Computed values

[GGA-PBEsol] ordered Ta0.5Nb0.5CoSi (P-4m2, No. 115), +1.5% (001) biaxial strain: volume per atom = 14.7 Å^3/atom
[r²SCAN] Sr3CdIn2 (P4/mmm): E_form = -0.47 eV atom⁻¹
[GGA-PBEsol] SnGe2N4 (Imma, No. 74), +1% (010) biaxial strain: lowest q = 0 optical phonon frequency ν_opt (minus sign if imaginary) = 100.6 cm^-1, lattice thermal conductivity at 300 K, averaged over x, y and z = 22.86 W m-1 K-1, average κL at 300 K (isotopically pure) = 23.78 W m-1 K-1
[r²SCAN] K2NiF4-type Rb2ZnF4 (I4/mmm) (remark: without LO-TO splitting): maximum zone-center phonon frequency (no LO-TO splitting) = 371 cm^-1
[vdW-DF-cx] Sr-Sc-In compound SrSc2In3 (P4/mmm, No. 123): mean density of states in a window of roughly ±0.2 eV centred on EF = 0.739 states/eV per atom
[HSE06] CdZn3O4 (P-4m2): calculated Eg (direct) = 1.824 eV; vs experimental value: CdZn3O4 (alloy, P63mc): band gap = 2.46 eV (film, near-band-edge luminescence)
[r²SCAN] Zn-Li compound ZnLi3 (I4/mmm, No. 139): ρλ perpendicular to the c-axis = 9.237 10⁻¹⁶ Ω m², ρ × λ parallel to the c axis = 9.528 10⁻¹⁶ Ω m²
[r²SCAN] β1-AlCu3 (Fm-3m, No. 225), ε_[001] = -1%, uniaxial: lowest q = 0 optical phonon frequency ν_opt (minus sign if imaginary) = 163.8 cm^-1
[r²SCAN] Y-Ni-Au-Zn compound YNiAuZn (R3m, No. 160), +0.75% (0001) biaxial strain: volume per atom = 18.4 Å^3/atom
[GGA-PBEsol] Ti3C2As (P63/mmc, No. 194): volume per atom = 11.9 Å^3/atom
[HSE06] Ta2RhAu3 (Pm): mean density of states in a window of roughly ±0.4 eV centred on EF = 0.480 states/eV per atom, energy of mixing ΔE_mix (reference states: TaRh2 and TaAu2, both in space group Cmcm) = 37.99 meV atom⁻¹
[GGA-PBEsol] Sr3Ba3Te2Se4 (C2, No. 5): volume per atom = 34.7 Å^3/atom
[r²SCAN+D3(BJ)] TaCsOBrCl3 (P1, No. 1): calculated Eg (direct) = 2.988 eV
[r²SCAN] Ni-Au-Bi compound Ni3Au2Bi (P-6m2, No. 187): lowest q = 0 optical phonon frequency ν_opt (minus sign if imaginary) = 38.19 cm^-1
[GGA-PBEsol] Na4ZnAs2 (sodium zinc arsenide) (R-3m, No. 166), -1.6% (0001) biaxial strain: calculated energy band gap = 0.54 eV
[GGA-PBEsol] Rb3OI (Pm-3m) (remark: without LO-TO splitting): maximum zone-center phonon frequency (no LO-TO splitting) = 160 cm^-1
[LC-ωPBE] copper metasilicate (Pmma, No. 51), uniaxial [010] strain of +3%, laterally clamped (remark: not the ground state): highest spin moment of any atom = 0.772 μB
[r²SCAN] In2Ga2AsSb3 (Cm), at 3 GPa: volume per atom = 28.8 Å^3/atom
[r²SCAN] Sn2BeMgP2As2 (P1, No. 1), +3% (001) biaxial strain (remark: without LO-TO splitting): maximum zone-center phonon frequency (no LO-TO splitting) = 485 cm^-1
[HSE06] La-Ag-In compound LaAgIn5 (P4/mmm, No. 123): bulk elastic modulus = 53 GPa
[HSE06] AlNbO4 (Cmmm): distance from aluminum to the furthest atom in its first coordination sphere = 1.947 Å
[LDA] CaKBN2 (I-4m2, No. 119): volume per atom = 19.5 Å^3/atom
[HSE06] BaCuInSi2 (I-4m2), on the lattice of BaCuAlSi2: calculated energy band gap = 0.00 eV
[LAK] Pd-Cu-In compound Pd3CuIn2 (P4/mmm, No. 123): mean density of states in a window of roughly ±0.2 eV centred on EF = 0.368 states/eV per atom
[CAM-B3LYP] ordered Mg0.4Zn0.6S0.2Te0.8 (R3m, No. 160), +1% (11-20) biaxial strain: calculated energy band gap = 4.47 eV
[r²SCAN] Cs2NaAsCl6 (Fm-3m): volume per atom = 29.2 Å^3/atom
[MACE-MPA-0 (machine-learned potential)] ordered Sn0.5Ge0.5S0.5Se0.5 (R3m, No. 160): lowest q = 0 optical phonon frequency ν_opt (minus sign if imaginary) = 64.72 cm^-1
[BLYP] CdAg2GeSe2Te2 (C2, No. 5), ε_[010] = -0.5%, uniaxial: volume per atom = 32.4 Å^3/atom
[GGA-PBEsol] Co-Ni compound Co3Ni (Pm-3m, No. 221): net spin moment = 1.39 μ_B/atom
[DD-r²SCANH] Be2SSe (I-42d), at 15 GPa: calculated energy band gap = 3.88 eV
[LDA] V-Ni-Pd compound V4NiPd (Cmmm, No. 65), +1.5% (001) biaxial strain: mean density of states in a window of roughly ±0.2 eV centred on EF = 1.082 states/eV per atom
[MACE-MPA-0 (machine-learned potential)] La-Hf-Co-Ir compound LaHf2CoIr (Cmcm, No. 63): E_form = -0.52 eV atom⁻¹